First-principles data

Compound & Symmetry & Functional & Calculated least direct gap [eV] & measured \\
\hline
WMnO4 & #13 & PBE0 & 4.39 & - \\
zabuyelite (Li$_{2}$CO$_{3}$) & - & r2SCAN0 & 8.67 & optical gap = 7.5 eV (roughly, between 7.1 and 7.6 eV by the onset's assumed shape, at 295 K, by reflection electron energy loss spectroscopy) \\